Computed values

CdMnSe2 (Pm) by PBE0 → largest atomic spin magnetic moment 4.481 μ_B
Mn3PO7 (R3m, No. 160) by PBE+U → largest atomic spin magnetic moment 4.030 μ_B
SnMnLiO4 (Pmc21, No. 26), FM state by revTPSS → largest atomic spin magnetic moment 3.681 μ_B
VCd3AgO6 (R-3c, No. 167) by PBE+U → largest atomic spin magnetic moment 0.000 μ_B
SrMnSbF (P4/nmm) by PBE → largest atomic spin magnetic moment 4.286 μ_B
Ag6MnO5 (Cmcm) by r2SCAN → largest atomic spin magnetic moment 3.640 μ_B
PtCoRuTa (P4mm, No. 99) by PBEsol (remark: doubtful) → largest atomic spin magnetic moment 0.002 μ_B
HgP2Cr2O8 (Fddd, No. 70) by r2SCAN → largest atomic spin magnetic moment 3.650 μ_B
Sn2CuCd3O8 (Pm, No. 6) by PBE → largest atomic spin magnetic moment 0.673 μ_B
CoLiPO4 (I-4, No. 82) by rev-vdW-DF2 → largest atomic spin magnetic moment 2.552 μ_B, total-energy difference E − E_Pnma -8.08 meV per atom; vs experiment: CoLiPO4 (olivine, Pnma): ordered moment 3.35 μB (for Co)
MnSrF4 (I4/mcm, No. 140), at the lattice parameters of CaMnF4 by PBE → largest atomic spin magnetic moment 4.117 μ_B
VMn2K3O8 (P-3m1, No. 164) by PBE+U → largest atomic spin magnetic moment 2.680 μ_B
AgEuAs (P63/mmc, No. 194) by HSE06 → largest atomic spin magnetic moment 6.721 μ_B
Sr2GaMnO5F (Pmmm) by HSEsol (remark: not the ground state) → largest atomic spin magnetic moment 2.521 μ_B
Sn3CoLi10O12 (C2, No. 5) by PBE+U → largest atomic spin magnetic moment 2.710 μ_B
V6Na2O15 (Cm, No. 8) by PBE+U → largest atomic spin magnetic moment 1.020 μ_B
Mn2V3Ba5O15 (P-3m1, No. 164) by PBE+U → largest atomic spin magnetic moment 4.250 μ_B
BaCr4O8 (R-3) by r2SCAN → largest atomic spin magnetic moment 2.950 μ_B
VSrEuO4 (I4mm, No. 107), [100] axis strained uniaxially by +2% by LAK → largest atomic spin magnetic moment 6.230 μ_B
Lu4La2Mn23 (Imm2) by PBE → largest atomic spin magnetic moment 2.770 μ_B
CoCuGeO4 (Imma, No. 74) by r2SCAN → largest atomic spin magnetic moment 2.820 μ_B
Co4In3Al7 (P63/mmc) by PBE → largest atomic spin magnetic moment 0.000 μ_B
VMgCsF6 (Imma, No. 74) by PBE+U → largest atomic spin magnetic moment 1.900 μ_B
Ni6Mo6C (Fd-3m, No. 227) by PBE → largest atomic spin magnetic moment 0.000 μ_B